DFT results

rigid-ion Morse (force field) run on ZnSiO₃ ilmenite finished: mean atomic volume = 9 Å^3/atom; vs experiment: ZnSiO3 (C2/c): volume 11.05 Å³/atom (diffraction)
DFT (r2SCAN) run on filled skutterudite Ru₄LaP₁₂, neutral Xeᵢ defect, cell size N_atoms = 34 finished: DOS near EF (about ±0.4 eV) = 0.125 states/eV per atom
MS2 run on hexagonal WSi₂ (0001) surface (P6₂22, No. 180), 8.8 Å thick layer finished: calculated band gap = 0.0 eV; vs experiment: WSi2 (hexagonal, P6222): band gap 0.4 eV (film, thermal gap from intrinsic region above 800 K, metastable phase, sheet resistivity vs temperature)
DFT (PBE) run on rock-salt MgS (Fm-3m), neutral Mg interstitial, 54-atom cell, Mg-rich finished: formation energy = 4.9 eV
DFT (PBEsol) run on C15 Al₂Ca, neutral v_Ca defect, 24-atom simulation cell, Ca-rich chemical potentials finished: formation energy = 2.3 eV
PBE0@PBE run on AuBr (P42/ncm), sheet, 4 layers finished: CBM depth below vacuum = 3.0 eV
RPBE run on cubic K (111) surface (Im3̄m, No. 229), 12.2 Å thick layer finished: DOS near EF (about ±0.2 eV) = 0.768 states/eV per atom
DFT (PBEsol) run on Ga2InSb3 (P3m1), (11-20) surface, 4.4 Å film finished: E_surf = 0.4 J/m2